{"compound": "orthorhombic MnBa2Te3", "space_group": "No. 62", "method": "r2SCAN", "largest atom-resolved magnetic moment [μ_B]": 4.32, "spontaneous magnetization [T]": 0.00, "FM stabilisation energy against the most favourable competing order [meV per magnetic atom]": -31}
{"compound": "orthorhombic Al2Ca5", "space_group": "No. 72", "system": "(112) surface plane", "method": "r2SCAN", "work function φ [eV]": 3.02}
{"compound": "orthorhombic lithium hexafluoroaluminate", "method": "HSE06", "calculated E_gap [eV]": 10.70}
{"compound": "tetragonal Th2N2Te", "space_group": "No. 139", "system": "(001) surface plane", "method": "r2SCAN", "ionization potential (IP) [eV]": 5.96}
{"compound": "orthorhombic ordered PbZr0.2Ti0.8O3", "space_group": "No. 35", "method": "HSE06", "calculated E_gap [eV]": 3.15}
{"compound": "orthorhombic CaLiAs", "space_group": "No. 62", "method": "r2SCAN+rVV10", "bulk modulus [GPa]": 47}
{"compound": "tetragonal BeMgTe2", "space_group": "No. 122", "method": "AFQMC on the volume (with the RPA's size correction)", "B_AFQMC [GPa]": 48.7, "V_AFQMC [Å^3/atom]": 27.40, "auxiliary-field quantum Monte Carlo correction to the volume [%]": -1.3}
{"compound": "G-phase Al16Co7Ti6", "method": "r2SCAN", "largest atom-resolved magnetic moment [μ_B]": 0.32, "spontaneous magnetization [T]": 0.11, "absolute spin polarisation at the Fermi level [%]": 51}
{"compound": "rhombohedral Al2Zn3Te6", "space_group": "No. 146", "method": "HSE06", "calculated smallest direct gap [eV]": 2.53}
{"compound": "Ti3MnB4", "space_group": "Pm", "method": "r2SCAN", "bulk modulus [GPa]": 191}
{"compound": "β-sodium disulfide", "method": "the RPA on formation and cohesion (on r2SCAN's orbitals)", "cohesive energy in the random-phase approximation [eV atom⁻¹]": 2.95, "formation energy from exact exchange plus RPA correlation (EXX+RPA) [eV atom⁻¹]": -1.08, "lab value": "formation enthalpy -398 kJ/mol (powder, 298.15 K, experimental value quoted from the National Bureau of Standards tables)"}
{"compound": "cubic In2Pt", "space_group": "No. 225", "system": "compare: mixture", "method": "LDA against the same mixture relaxed again", "LDA decomposition energy (compound minus competing-phase mixture) [meV per atom]": -28}